GGA-PBE predicts that the (001) surface of B20 NiSi (t_film = 6.8 Å) has a mean nearest-neighbor separation of 2.324 angstrom, an extent of the slab's atomic coordinates along the surface normal of 5.358 angstrom and a smallest interatomic separation of 2.292 angstrom.
r²SCAN gives pyrochlore La₂Ti₂O₇ in Fd3̄m, cubic a unit-cell edge length a of 10.43 angstrom.
optB86b-vdW gives the (100) surface of tetragonal CeNi₂SiGe in I4mm, tetragonal (t_film = 4.1 Å) (remark: doubtful: it includes the strain energy of another functional's geometry) a surface energy γ of 1.72 J m⁻².
r2SCAN+SOC gives the (101̄0) surface of hexagonal ZrS in P6₃/mmc, hexagonal (t_film = 8.7 Å) (remark: doubtful: it includes the strain energy of another functional's geometry) a surface energy γ of 1.28 J m⁻².
GGA-PBEsol gives the (010) surface of InGaAlAs3 in Imm2 (4.2 Å film) an IP of 5.26 eV.
GGA-PBE predicts that the (112̄0) surface of hexagonal TiAl in P6̄m2, hexagonal (t_film = 10.1 Å) has a mean nearest-neighbor separation of 2.755 angstrom, an extent of the slab's atomic coordinates along the surface normal of 8.553 angstrom and a smallest interatomic separation of 2.704 angstrom.
GGA-PBEsol predicts that cubic MgCdCr₄Se₈ in F4̄3m, cubic has a CBM effective mass of 0.23 mₑ.
PBEsol+D3(BJ) predicts that the (001) surface of orthorhombic Cs₃HF₂ in Immm, orthorhombic (t_film = 12.8 Å) (remark: doubtful: it includes the strain energy of another functional's geometry) has a surface energy γ of 0.41 J m⁻².
PBE0@PBE predicts that the (100) surface of Ge6Si in C2/m (16.3 Å film, hydrogen-capped) has a calculated energy band gap of 1.85 eV.
GGA-PBEsol gives the (0001) surface of hexagonal Nb₃S₄ in P6₃/m, hexagonal (t_film = 8.4 Å) a surface energy γ of 1.29 J m⁻².
GGA-PBE predicts that the (11-20) surface of Ge6SiC in P3m1 (7.7 Å film) has an IP of 4.37 eV.
r2SCAN+rVV10 gives orthorhombic InS in Pnnm, orthorhombic a calculated largest spacing between adjacent energy levels near the Fermi level of 1.419 eV and a calculated energy gap between occupied and unoccupied states of 1.419 eV. In the lab, it shows a band gap of 1.9 eV (single crystal, 300 K, optical measurements).
SevenNet-0 (machine-learned potential) gives cubic Y₄PS₃ in Pm3̄m, cubic an enthalpy of formation of -1.98 eV/atom.
PET-MAD-S 1.6+D3(BJ) (machine-learned potential) gives monoclinic Al₆As₂PSb₃ in Cm, monoclinic an enthalpy of formation of -0.37 eV/atom.
GGA-PBE predicts that zinc blende SiGe has a calculated direct band gap of 1.311 eV.
LDA predicts that the (100) surface of tetragonal Na₃In in I4/mmm, tetragonal (t_film = 9.7 Å) has a work function of 2.92 eV.